With optB88-vdW, we obtain for As substituting for O (site 1 of 2) in 6H-BaRuO3 (space group P63/mmc) (1 in 18) a mean density of states in a window of roughly ±0.4 eV centred on EF of 0.673 states/eV per atom. Calculations on Sn incorporated on the Pd sublattice in orthorhombic Cu1 Ga1 O4 Pd1 (space group Imma, orthorhombic) (1/4 substitution) with r²SCAN+rVV10 yield an energy of substitution of -3.14 eV. Calculations on tetragonal Ag4 Sn1 (space group I4/m, tetragonal) with vdW-DF3-opt2 yield a mean density of states in a window of roughly ±0.2 eV centred on EF of 0.277 states/eV per atom. Calculations on the (1 0 0) orthorhombic Cd3 Hg2 Se1 Te4 surface (space group Imm2, orthorhombic) (film 9.1 angstroms in thickness) with vdW-DF3-opt2 (remark: doubtful: it includes the strain energy of another functional's geometry) yield a surface energy of 0.29 J m⁻². Calculations on Al substituting for B in MnB2TiO6 (space group R-3) (7.14% Al) with r²SCANh yield a calculated maximum gap around the Fermi energy of 2.849 eV, a calculated energy gap between occupied and unoccupied states of 2.849 eV, a total magnetization of the cell of 35 μB and a maximum site-projected spin moment of 4.470 μB. With PBEsol, we obtain for the (100) surface of NdCuGa3 (space group I4mm) (4.2 Å film) an average nearest-neighbor distance of 2.587 Å, a film thickness (nucleus to nucleus) of 2.372 Å and a smallest interatomic separation of 2.463 Å. Calculations on Zn substituting for In (site 2 of 6) in In6Se5S (space group P3m1) (1 in 18) with r²SCAN+D3(BJ) yield an energy of substitution of 0.89 eV. Calculations on a neutral Hf vacancy in trigonal Hf3 S5 Te1 (space group P31m, trigonal) (periodic cell with 54 atoms) with optB86b-vdW (remark: doubtful: the moment doesn't fit the electron count, so bands are partly filled on this k-mesh) yield a calculated maximum gap around the Fermi energy of 0.369 eV and a calculated energy gap between occupied and unoccupied states of 0.000 eV. Calculations on the (100) surface of YPt2Si (space group Pnma) (10.9 Å film) with BLYP yield a mean density of states in a window of roughly ±0.2 eV centred on EF of 0.594 states/eV per atom. Calculations on the (1 0 0) tetragonal Bi1 Y1 Zr1 surface (space group I4/mmm, tetragonal) (film 8.5 angstroms in thickness) with r2SCAN yield a mean density of states in a window of roughly ±0.2 eV centred on EF of 1.277 states/eV per atom. With PBEsol, we obtain for a (110) surface slab of Cu2 La1 (about 13 Å thick, with germanium in place of the outermost copper) a mean density of states in a window of roughly ±0.2 eV centred on EF of 0.715 states/eV per atom. Calculations on a (11-20) film of ZnSnSbBi (about 9 Å thick (on the ordered crystal's own axes), with As for the outermost Bi) with LDA yield an ionization potential of 4.72 eV. Calculations on the (1 0 0) orthorhombic As1 Ga1 In4 P4 surface (space group Imm2, orthorhombic) (film 4.1 angstroms in thickness) with PBEsol yield a surface energy of 0.56 J m⁻². With PBEsol, we obtain for rhombohedral Ag3 Na1 S3 Se1 Zr1 (space group R3m, rhombohedral) an isotropic aggregate VP of 3.509 km/s, a transverse sound velocity vt of the polycrystalline aggregate of 1.734 km/s and a Debye temperature from elastic constants of 198.7 K. Calculations on the (101) surface of Ba5Zn4Ga (space group P4/mmm) (11.7 Å film) with LDA (remark: doubtful) yield a mean density of states in a window of roughly ±0.2 eV centred on EF of 0.785 states/eV per atom. With PBEsol+D3(BJ), we obtain for the (1 1 0) monoclinic Cu1 H2 K1 surface (space group C2/m, monoclinic) (film 4.2 angstroms in thickness) an ionization potential of 3.45 eV. Calculations on Pb incorporated on the Li sublattice (6-fold site) in rhombohedral Co1 F6 Li2 Mg1 (space group R3, rhombohedral) (1/8 substitution) with SOGGA11-X (remark: doubtful) yield a calculated maximum gap around the Fermi energy of 3.813 eV. With LDA, we obtain for the (010) surface of BaScAuSe3 (space group P21/m) (6.1 Å film) an E_vac − E_CBM of 3.83 eV. With HSE06, we obtain for the (10-10) rhombohedral Mg5 Y1 surface (space group R32, rhombohedral) (film 8.0 angstroms in thickness) a work function of 3.29 eV. With HSE06, we obtain for monoclinic Ba2 O7 Ta2 (space group C2/m, monoclinic) a smallest interatomic separation of 1.830 Å. With TM, we obtain for the (0 0 1) monoclinic Al2 O6 Sr1 Ti1 surface (space group C2/c, monoclinic) (film 8.3 angstroms in thickness) an E_vac − E_CBM of 3.29 eV. Calculations on a neutral Y-on-Pd antisite in orthorhombic Al4 Au1 Pd1 Y2 (space group Amm2, orthorhombic) (supercell size: 32 atoms, reference: pure elements) with PBEsol yield an E_f of 4.20 eV. Calculations on Ta incorporated on the Mo sublattice (site 2 of 2) in beta-MgMoO4 (1/4 substitution) with HSE06 yield a calculated maximum gap around the Fermi energy of 3.535 eV, a calculated energy gap between occupied and unoccupied states of 1.367 eV, a total magnetization of the cell of 1 μB and a maximum site-projected spin moment of 0.423 μB. As measured, undoped MgMoO4 (C2/m) has a band gap of 4.97 eV (single crystal, optical absorption edge). Calculations on the (1 1 0) tetragonal Pt5 Ru3 surface (space group P4/mmm, tetragonal) (film 3.8 angstroms in thickness) with LDA yield a work function of 5.71 eV.